First-principles data

1. Cu3Bi intermetallic (I4/mmm, no. 139): DFT (PBEsol) volume per atom 15 Å3/atom
2. BiO6SbZn2 (R-3, no. 148): HSE06 hybrid DFT calculated band gap 3.4 eV
3. magnesium zinc sulfide Mg4ZnS5 (R3m, no. 160): mTASK calculated band gap 4.7 eV
4. sodium gallium bromide Na4GaBr5 (C2/m, no. 12): PET-OMat-S (machine-learned potential) (remark: without LO-TO splitting) maximum zone-center phonon frequency (no LO-TO splitting) 160 cm⁻¹
5. SiP (R-3m): vdW-DF-C09 (remark: doubtful: the gap is so narrow that the bands may be crossed or inverted) calculated band gap 0.1 eV [experimental value: SiP (Cmc21): band gap 1.71 eV]
6. Ni2CuAl4 (R3m): MACE-MPA-0 (machine-learned potential) volume per atom 14 Å3/atom
7. MnAlSn intermetallic (P4/nmm, no. 129): DFT (PBEsol) elastic stiffness coefficient c33 182.0 GPa, elastic stiffness coefficient c44 53.65 GPa, largest local spin magnetic moment μ_spin 2.038 μ_B, E_MAE (easy axis > 0) 0.026 meV/atom, magnetocrystalline anisotropy energy per unit volume (positive values favor an easy axis) 0.244 MJ/m³, orbital moment m_orb of the most strongly magnetic element 0.029 μ_B
8. gold nickel fluoride AuNiF6 (P3, no. 143): r2SCAN meta-GGA volume per atom 13 Å3/atom
9. NiAl2 intermetallic (Fm-3m, no. 225), in the PdAl2 lattice: PET-OMat-S (machine-learned potential) Hill shear modulus 38.75 GPa, E_Hill 95.72 GPa, elastic stiffness coefficient c11 105.8 GPa, elastic stiffness coefficient c12 37.41 GPa, elastic stiffness coefficient c44 42.11 GPa, Poisson's ratio (Voigt–Reuss–Hill average) 0.235
10. Sc5Co4Si (P4/mmm): vdW-DF-cx magnetization M 0.1 μB per atom
11. cesium chromium telluride CsCrTe2 (R3m, no. 160), ε_biax = -1% in the (0001) plane: DFT (PBEsol) hole effective mass (harmonic mean over directions) 0.492 m₀, largest local spin magnetic moment μ_spin 3.056 μ_B, E_MAE (easy axis > 0) 0.083 meV/atom, magnetocrystalline anisotropy energy per unit volume (positive values favor an easy axis) 0.436 MJ/m³, orbital moment m_orb of the most strongly magnetic element 0.039 μ_B, strain energy Es 1.470 meV/atom
12. YAgSeTe (R-3m): r2SCAN meta-GGA hole effective mass (harmonic mean over directions) 0.697 m₀
13. Al2Cu2InSc2Sn (Cmmm, no. 65): DFT (PBEsol) lowest zone-centre optic mode frequency (negative when imaginary) 66.10 cm⁻¹
14. copper iron selenide CuFe5Se8 (F-43m, no. 216): DFT (PBEsol) (remark: doubtful) volume per atom 17 Å3/atom
15. B2 AlIr, uniaxial [110] strain of +1%: r2SCAN meta-GGA mass density 13.50 g/cm3, average nearest-neighbor distance 2.587 Å, smallest first-neighbour distance of iridium 2.587 Å, d_max from Ir to its first coordination shell 2.608 Å, mean transverse strain ε_trans -0.259 % [experimental value: unstrained AlIr (Pm-3m): density 13.709 g/cm³ (X-ray)]
16. FN5Y6 (C2/m, no. 12), ε_biax = +2% in the (001) plane: r2SCAN meta-GGA D(E) averaged from about 0.4 eV below to about 0.4 eV above EF 0.211 states/eV per atom, strain energy Es 11.01 meV/atom, mean biaxial stress (tension positive) 6.018 GPa
17. scandium nitride (P4_2/mnm, no. 136), in the GaN lattice: HSE06 hybrid DFT calculated smallest valence-to-conduction band gap at the same k-point 2.794 eV, hole effective mass (harmonic mean over directions) 1.380 m₀ [experimental value: unstrained ScN (rock-salt, Fm-3m): smallest direct gap 2.1 eV]
18. CrO8SiY2 (I-4, no. 82): r2SCAN meta-GGA volume per atom 11 Å3/atom
19. CaIn3 intermetallic (Pm-3m, no. 221), in the CaPb3 lattice: DFT (PBEsol) polycrystalline P-wave velocity 2.616 km s⁻¹, polycrystalline transverse sound velocity 1.518 km s⁻¹, Debye temperature from elastic constants 163.6 K
20. AsO16P2SbSc4 (Immm, no. 71), uniaxial [010] strain of +2.4%: SevenNet-l3i5 (machine-learned potential) volume per atom 11 Å3/atom
21. lithium hexafluoromolybdate(IV) (P312, no. 149), -1.5% biaxial strain parallel to (0001), zero out-of-plane strain: DFT (PBEsol) D(E) averaged from about 0.2 eV below to about 0.2 eV above EF 0.857 states/eV per atom, degree of spin polarisation around EF 100 %, largest local spin magnetic moment μ_spin 1.676 μ_B, strain energy Es 2.818 meV/atom, mean biaxial stress (tension positive) -1.833 GPa
22. YTiPd6 intermetallic (Pmm2, no. 25): HSE06 hybrid DFT calculated band gap 0.0 eV
23. Sr2Zn3Ga4Pb intermetallic (P-4m2, no. 115): PET-MAD-S 1.6 (machine-learned potential) volume per atom 22 Å3/atom
24. C5H4N2O3Se2 (P-1, no. 2), in the C5H4N2O3S2 lattice: HSE06+D3 conduction-band effective mass 2.40 m₀
25. ruthenium iron zinc carbide RuFe2ZnC (P4/mmm, no. 123), under 15 GPa pressure: DFT (PBEsol) magnetization M 0.7 μB per atom
26. Ta3W3Ru2 intermetallic (Immm, no. 71): r2SCAN meta-GGA volume per atom 16 Å3/atom
27. thallium iron tin telluride Tl2FeSnTe4 (I-42m, no. 121): SOGGA magnetization M 0.0 μB per atom
28. boron monoselenide (R-3m, no. 166), under 4 GPa pressure: HSE03 calculated smallest valence-to-conduction band gap at the same k-point 3.618 eV, hole effective mass (harmonic mean over directions) 0.440 m₀
29. aluminum tin selenide Al2SnSe (I-42d, no. 122): WC enthalpy of formation -0.2 eV/atom
30. yttrium scandium gallium nitride Y2ScGaN4 (Pmmm, no. 47): HSE06 hybrid DFT volume per atom 13 Å3/atom
31. lead sulfide Pb4S3 (R-3m, no. 166): HSE06 hybrid DFT calculated band gap 0.0 eV
32. As2FeNaO6 (R3, no. 146): PET-OMat-S (machine-learned potential) (remark: not the ground state) volume per atom 13 Å3/atom